With HSE06, we obtain for monoclinic scandium bismuth oxide (ScBiO₃) (#12) a lattice parameter a of 11.08 angstrom, a cell parameter along the b axis of 3.968 angstrom, a unit cell dimension c of 6.570 angstrom, a ρ of 6.995 g/cc, an average distance from each atom to its closest neighbor of 2.096 angstrom and a cell angle beta (conventional cell) of 96.97 deg.
With HSE06, we obtain for Cu2ZnSiS4 (Pmn21) a lattice parameter a of 7.348 angstrom, a cell parameter along the b axis of 6.474 angstrom, a unit cell dimension c of 6.147 angstrom, a ρ of 3.962 g/cc, an average distance from each atom to its closest neighbor of 2.202 angstrom and a minimum first-shell distance around Zn of 2.329 angstrom. Measurements on it find a = 7.437, b = 6.4, c = 6.139 Å (single crystal, 296 K, single-crystal X-ray diffraction, on the paper's own axes) and a density of 3.97 g/cm³ (orthorhombic wurtz-stannite, calculated from X-ray cell).
With r²SCAN, we obtain for L12 Mn₃Ge (under biaxial strain of +1.6% in the (111) plane) a lattice parameter a of 3.817 angstrom, a ρ of 7.093 g/cc, an average distance from each atom to its closest neighbor of 2.679 angstrom, a minimum first-shell distance around Ge of 2.679 angstrom, a maximum first-shell Ge–neighbour separation r_max of 2.719 angstrom and a strain component in the direction normal to (111) of -0.666 %. Measurements on unstrained Mn3Ge (Pm-3m) find a = 3.802 Å (powder, X-ray Rietveld refinement).
Calculations on monoclinic CdAlGaS₂Te₂ (#5) with r²SCAN yield a lattice parameter a of 8.250 angstrom, a cell parameter along the b axis of 10.82 angstrom, a unit cell dimension c of 5.858 angstrom, a ρ of 4.521 g/cc, an average distance from each atom to its closest neighbor of 2.422 angstrom and a cell angle beta (conventional cell) of 132.1 deg.
With r²SCAN, we obtain for PdAu2Zn5 (I4/mmm) (at 12 GPa) a lattice parameter a of 4.127 angstrom, a unit cell dimension c of 12.95 angstrom, a ρ of 12.46 g/cc, an average distance from each atom to its closest neighbor of 2.593 angstrom, a minimum first-shell distance around Zn of 2.576 angstrom and a maximum first-shell Zn–neighbour separation r_max of 2.918 angstrom.
With r²SCAN, we obtain for tetragonal zirconium palladium nickel germanide (ZrPd₂NiGe₂) (#115) a lattice parameter a of 3.820 angstrom, a unit cell dimension c of 6.702 angstrom, a ρ of 8.625 g/cc and an average distance from each atom to its closest neighbor of 2.596 angstrom.
Calculations on monoclinic C₄H₄N₈O₂ (#14) (uniaxial [001] strain of -1.2%) with HSE06+D3 yield a lattice parameter a of 7.751 angstrom, a cell parameter along the b axis of 6.321 angstrom, a unit cell dimension c of 7.691 angstrom, a ρ of 1.792 g/cc, an average distance from each atom to its closest neighbor of 1.167 angstrom and a minimum first-shell distance around N of 1.019 angstrom. Measurements on C4H4N8O2 (P21/c) find a = 7.581, b = 6.325, c = 7.891 Å (single crystal, 153 K, single-crystal X-ray diffraction, on the paper's own axes).
With r²SCAN, we obtain for orthorhombic zirconium aluminum oxide (Zr₃AlO) (#63) a lattice parameter a of 3.390 angstrom, a cell parameter along the b axis of 11.43 angstrom, a unit cell dimension c of 8.901 angstrom, a ρ of 6.098 g/cc, an average distance from each atom to its closest neighbor of 2.405 angstrom and a minimum first-shell distance around Al of 2.828 angstrom.
With r²SCAN, we obtain for monoclinic Sc₄PSeS₂ (#10) (under biaxial strain of +2% in the (100) plane) a lattice parameter a of 6.399 angstrom, a cell parameter along the b axis of 3.816 angstrom, a unit cell dimension c of 6.684 angstrom, a ρ of 3.831 g/cc, an average distance from each atom to its closest neighbor of 2.635 angstrom and a minimum first-shell distance around Se of 2.758 angstrom.
Calculations on triclinic C₄H₅N₃Se (#2) with r²SCAN+D3(BJ) yield a lattice parameter a of 6.439 angstrom, a cell parameter along the b axis of 6.586 angstrom, a ρ of 2.050 g/cc, an average distance from each atom to its closest neighbor of 1.188 angstrom, a minimum first-shell distance around N of 1.026 angstrom and a maximum first-shell N–neighbour separation r_max of 1.318 angstrom.
Calculations on orthorhombic selenium dioxide (SeO₂) (#26) (under biaxial strain of +0.75% in the (100) plane) with HSE06+D3 yield a lattice parameter a of 5.068 angstrom, a cell parameter along the b axis of 4.536 angstrom, a unit cell dimension c of 7.861 angstrom, a ρ of 4.079 g/cc, an average distance from each atom to its closest neighbor of 1.675 angstrom and a maximum first-shell O–neighbour separation r_max of 1.791 angstrom. In experiments on unstrained SeO2 (selenolite, tetragonal, P42/mbc), the density is 4.161 g/cm³ (299 K, X-ray diffraction).
Calculations on monoclinic Mn₃Pt₇ intermetallic (#12) (uniaxial [010] strain of -2%) with r²SCAN yield a lattice parameter a of 14.33 angstrom, a cell parameter along the b axis of 3.850 angstrom, a unit cell dimension c of 5.552 angstrom, a ρ of 16.98 g/cc, an average distance from each atom to its closest neighbor of 2.717 angstrom and a minimum first-shell distance around Pt of 2.701 angstrom.
Calculations on beta-Mn-type Mo₃Al₂C (uniaxial [111] strain of -1.6%) with r²SCAN yield a lattice parameter a of 6.842 angstrom, a ρ of 7.338 g/cc, an average distance from each atom to its closest neighbor of 2.276 angstrom, a minimum first-shell distance around Al of 2.536 angstrom and a strain averaged over the two transverse directions of 0.478 %. Experimentally, unstrained Mo3Al2C (filled beta-Mn structure, cubic, P4132) has a = 6.866 Å (300 K, powder X-ray diffraction).
With r²SCAN, we obtain for Hf8NiCo3 (P4/mmm) (+1.5% biaxial strain in the (001) plane) a lattice parameter a of 3.215 angstrom, a unit cell dimension c of 20.88 angstrom, a ρ of 12.80 g/cc, an average distance from each atom to its closest neighbor of 2.766 angstrom, a minimum first-shell distance around Hf of 2.756 angstrom and a maximum first-shell Hf–neighbour separation r_max of 3.215 angstrom.
Calculations on rhombohedral In₄Al₃P₅As₂ (#160) (at p = 2 GPa) with HSE06 yield a lattice parameter a of 4.044 angstrom, a unit cell dimension c of 69.50 angstrom, a ρ of 4.276 g/cc, an average distance from each atom to its closest neighbor of 2.434 angstrom, a minimum first-shell distance around P of 2.340 angstrom and a maximum first-shell P–neighbour separation r_max of 2.540 angstrom.
Calculations on Sn8Pb (I4/mmm) with r²SCAN (remark: doubtful: the k-mesh, or the interpolation on it, may be too coarse) yield a lattice parameter a of 10.27 angstrom and a unit cell dimension c of 4.743 angstrom.
Calculations on orthorhombic tribromofluoromethane (CBr₃F) (#62) (at p = 4.5 GPa) with r²SCAN+D3(BJ) yield a lattice parameter a of 7.631 angstrom, a cell parameter along the b axis of 9.041 angstrom, a unit cell dimension c of 6.024 angstrom, a ρ of 4.326 g/cc, an average distance from each atom to its closest neighbor of 1.690 angstrom and a minimum first-shell distance around F of 1.340 angstrom. As measured, CBr3F (Pnma) has a = 8.493, b = 9.644, c = 6.227 Å (1.5 K, powder neutron diffraction, on the paper's own axes).
With r²SCAN, we obtain for Ti7Bi (I4/mmm) (+3% biaxial strain in the (110) plane) a lattice parameter a of 4.110 angstrom, a unit cell dimension c of 18.00 angstrom, a ρ of 5.947 g/cc, an average distance from each atom to its closest neighbor of 2.843 angstrom, a minimum first-shell distance around Bi of 2.842 angstrom and a maximum first-shell Bi–neighbour separation r_max of 3.161 angstrom.
Calculations on triclinic C₆H₈Al₂O₄ (#2) (at p = 1.5 GPa) with rVV10 yield a lattice parameter a of 4.960 angstrom, a cell parameter along the b axis of 4.948 angstrom, a unit cell dimension c of 7.799 angstrom, a ρ of 1.792 g/cc, an average distance from each atom to its closest neighbor of 1.156 angstrom and a minimum first-shell distance around Al of 1.753 angstrom.
Calculations on Cu2ZnGeS2Te2 (C2) (+1.2% biaxial strain in the (001) plane) with HSE06 yield a lattice parameter a of 12.77 angstrom, a cell parameter along the b axis of 5.740 angstrom, a unit cell dimension c of 5.608 angstrom, a ρ of 5.244 g/cc, an average distance from each atom to its closest neighbor of 2.390 angstrom and a minimum first-shell distance around Cu of 2.337 angstrom.
Calculations on monoclinic Ti₈Si₂C₃N (#8) with r²SCAN yield a lattice parameter a of 10.33 angstrom, a cell parameter along the b axis of 3.133 angstrom, a unit cell dimension c of 10.84 angstrom, a ρ of 4.630 g/cc, an average distance from each atom to its closest neighbor of 2.171 angstrom and a cell angle beta (conventional cell) of 90.09 deg.
With PBEsol, we obtain for trigonal CoPt intermetallic (#164) (under biaxial strain of +0.5% in the (0001) plane) a lattice parameter a of 2.673 angstrom, a unit cell dimension c of 8.497 angstrom, a ρ of 16.05 g/cc, an average distance from each atom to its closest neighbor of 2.501 angstrom, a minimum first-shell distance around Co of 2.395 angstrom and a maximum first-shell Co–neighbour separation r_max of 2.673 angstrom. Measurements on unstrained CoPt (P4/mmm) find a density of 15.5 g/cm³.
With PBEsol, we obtain for CoIn2TiO6 (R3) (+0.75% biaxial strain in the (0001) plane) a lattice parameter a of 5.325 angstrom, a unit cell dimension c of 13.90 angstrom, a ρ of 6.310 g/cc, an average distance from each atom to its closest neighbor of 1.991 angstrom, a minimum first-shell distance around Ti of 1.907 angstrom and a maximum first-shell Ti–neighbour separation r_max of 2.087 angstrom.
Calculations on B2 plutonium monosulfide with PBEsol yield a lattice parameter a of 3.359 angstrom, a ρ of 12.10 g/cc, an average distance from each atom to its closest neighbor of 2.909 angstrom and a closest interatomic contact involving plutonium of 2.909 angstrom. As measured, PuS (Fm-3m) has a density of 10.6 g/cm³ (100% theoretical density).
With r²SCAN+rVV10, we obtain for MnPdSeS3 (Cm) (+1.6% uniaxial strain along [010]) a lattice parameter a of 12.30 angstrom, a cell parameter along the b axis of 3.547 angstrom, a unit cell dimension c of 6.008 angstrom, a ρ of 4.896 g/cc, an average distance from each atom to its closest neighbor of 2.373 angstrom and a minimum first-shell distance around Pd of 2.394 angstrom.
Calculations on AgZnIn2 (R-3m) (-1.2% biaxial strain in the (0001) plane) with r²SCAN yield a lattice parameter a of 3.248 angstrom, a unit cell dimension c of 26.71 angstrom, a ρ of 8.225 g/cc, an average distance from each atom to its closest neighbor of 2.901 angstrom, a minimum first-shell distance around Ag of 2.931 angstrom and a maximum first-shell Ag–neighbour separation r_max of 3.248 angstrom.
Calculations on hexagonal CaAuBi intermetallic (#194) with r²SCAN yield a lattice parameter a of 4.787 angstrom, a unit cell dimension c of 8.269 angstrom, a ρ of 9.025 g/cc and an average distance from each atom to its closest neighbor of 2.993 angstrom.
Calculations on orthorhombic In₄N₂PAs (#25) with r²SCAN yield a lattice parameter a of 3.894 angstrom, a cell parameter along the b axis of 7.803 angstrom, a unit cell dimension c of 5.472 angstrom, a ρ of 5.924 g/cc, an average distance from each atom to its closest neighbor of 2.319 angstrom and a minimum first-shell distance around N of 2.247 angstrom.
Calculations on tetragonal Tl₄Se₅Te (#87) (at p = 2 GPa) with r²SCAN yield a lattice parameter a of 9.551 angstrom, a unit cell dimension c of 5.885 angstrom, a ρ of 8.289 g/cc, an average distance from each atom to its closest neighbor of 2.894 angstrom, a minimum first-shell distance around Tl of 2.953 angstrom and a maximum first-shell Tl–neighbour separation r_max of 3.105 angstrom.
With r²SCAN, we obtain for trigonal titanium oxide (Ti₆O) (#162) a lattice parameter a of 5.103 angstrom, a unit cell dimension c of 4.726 angstrom, a ρ of 4.723 g/cc, an average distance from each atom to its closest neighbor of 2.088 angstrom, a minimum first-shell distance around Ti of 2.088 angstrom and a maximum first-shell Ti–neighbour separation r_max of 2.088 angstrom. As measured, Ti6O (P-31m) has a = 5.13, c = 4.74 Å (diffraction).
With rVV10, we obtain for monoclinic ZrVS₃Se (#6) (uniaxial [010] strain of -1.5%) a lattice parameter a of 5.896 angstrom, a cell parameter along the b axis of 3.474 angstrom, a unit cell dimension c of 6.162 angstrom, a ρ of 4.175 g/cc, an average distance from each atom to its closest neighbor of 2.466 angstrom and a minimum first-shell distance around V of 2.412 angstrom.
Calculations on triclinic C₈H₆BrN₃O₂ (#2) (at p = 2 GPa) with r²SCAN+D3(BJ) yield a lattice parameter a of 4.461 angstrom, a cell parameter along the b axis of 9.319 angstrom, a unit cell dimension c of 9.343 angstrom, a ρ of 2.212 g/cc, an average distance from each atom to its closest neighbor of 1.215 angstrom and a minimum first-shell distance around N of 1.046 angstrom.